Simulation summary

- Al4N3P (I-42m): PBEsol on HSE06 bands + spin-orbit coupling direction-averaged μe at 300 K 1192 cm²/Vs, μe,ab (300 K) 1130 cm²/Vs, c-axis electron mobility at 300 K 1317 cm²/Vs, isotropically averaged hole mobility (T = 300 K) 112.1 cm²/Vs, 300 K ab-plane hole mobility μh 110.8 cm²/Vs
- half-Heusler PtScSb: PBEsol on HSE06 bands + spin-orbit coupling direction-averaged μe at 300 K 53.79 cm²/Vs, isotropically averaged hole mobility (T = 300 K) 734.5 cm²/Vs
- B3 BeSe, +1.12% shear strain between [001] and [110]: PBEsol on HSE06 bands + spin-orbit coupling direction-averaged μe at 300 K 482.6 cm²/Vs, isotropically averaged hole mobility (T = 300 K) 269.7 cm²/Vs
- 4H-SiC (P63mc): PBEsol on HSE06 bands + spin-orbit coupling direction-averaged μe at 300 K 1245 cm²/Vs, μe,ab (300 K) 1175 cm²/Vs, c-axis electron mobility at 300 K 1385 cm²/Vs, mean mobility of electrons parallel to the strained plane at T = 300 K 1175 cm²/Vs, μe at 300 K (⊥ strained plane) 1385 cm²/Vs, isotropically averaged hole mobility (T = 300 K) 126.9 cm²/Vs [measured: electron mobility = 950 cm²/(V s) (4H, 300 K, drift mobility), electron mobility = 1000 cm²/(V s) (4H, in the basal plane, 298 K, low doping), electron mobility = 0.1 m²/(V s) (4H, along c), hole mobility = 120 cm²/(V s) (4-layer polytype, 300 K, handbook's upper value for pure samples)]
- LiZrPtIn (F-43m), -1% biaxial strain in the (001) plane: PBEsol on HSE06 bands + spin-orbit coupling direction-averaged μe at 300 K 36.16 cm²/Vs, mean mobility of electrons parallel to the strained plane at T = 300 K 37.10 cm²/Vs, μe at 300 K (⊥ strained plane) 34.30 cm²/Vs, isotropically averaged hole mobility (T = 300 K) 37.28 cm²/Vs, in-plane averaged hole mobility μh (strained plane, T = 300 K) 39.60 cm²/Vs, μh,⊥ (⊥ to strained plane, T = 300 K) 32.64 cm²/Vs
- AlInPSb (Pmm2, #25), -3% biaxial strain in the (001) plane: PBEsol on HSE06 bands + spin-orbit coupling direction-averaged μe at 300 K 832.6 cm²/Vs, mean mobility of electrons parallel to the strained plane at T = 300 K 754.7 cm²/Vs, μe at 300 K (⊥ strained plane) 988.4 cm²/Vs, isotropically averaged hole mobility (T = 300 K) 392.1 cm²/Vs, in-plane averaged hole mobility μh (strained plane, T = 300 K) 460.1 cm²/Vs, μh,⊥ (⊥ to strained plane, T = 300 K) 256.0 cm²/Vs
- YScIn2N4 (P4mm): PBEsol on HSE06 bands + spin-orbit coupling (remark: doubtful) direction-averaged μe at 300 K 142.2 cm²/Vs, μe,ab (300 K) 213.2 cm²/Vs, c-axis electron mobility at 300 K 0.001 cm²/Vs, μn (⊥ stress, avg., 300 K) 213.2 cm²/Vs
- lead oxide PbO (Imm2, #44): PBEsol on HSE06 bands + spin-orbit coupling direction-averaged μe at 300 K 73.16 cm²/Vs, mean mobility of electrons parallel to the strained plane at T = 300 K 80.85 cm²/Vs, μe at 300 K (⊥ strained plane) 57.76 cm²/Vs [measured: PbO (tetragonal, P4/nmm): electron mobility = 100 cm²/(V s) (Hall mobility)]
- CdI2-type HfS2: PBEsol on HSE06 bands + spin-orbit coupling direction-averaged μe at 300 K 29.09 cm²/Vs, μe,ab (300 K) 37.49 cm²/Vs, c-axis electron mobility at 300 K 12.30 cm²/Vs, mean mobility of electrons parallel to the strained plane at T = 300 K 37.49 cm²/Vs, μe at 300 K (⊥ strained plane) 12.30 cm²/Vs, isotropically averaged hole mobility (T = 300 K) 22.04 cm²/Vs
- intermetallic LiTaRuPb (F-43m, #216): PBEsol on HSE06 bands + spin-orbit coupling direction-averaged μe at 300 K 59.95 cm²/Vs, isotropically averaged hole mobility (T = 300 K) 118.6 cm²/Vs
- ScAlN2 (C2/m): PBEsol on HSE06 bands + spin-orbit coupling direction-averaged μe at 300 K 283.1 cm²/Vs, electron mobility along the stress direction at 300 K 333.9 cm²/Vs, μn (⊥ stress, avg., 300 K) 257.6 cm²/Vs, isotropically averaged hole mobility (T = 300 K) 193.5 cm²/Vs, μp (∥ stress, 300 K) 151.3 cm²/Vs, mean hole mobility transverse to the applied stress at 300 K 214.5 cm²/Vs
- SiGe (Fmmm, #69), at 1 GPa: PBEsol on HSE06 bands + spin-orbit coupling (remark: doubtful) direction-averaged μe at 300 K 5776 cm²/Vs, isotropically averaged hole mobility (T = 300 K) 1680 cm²/Vs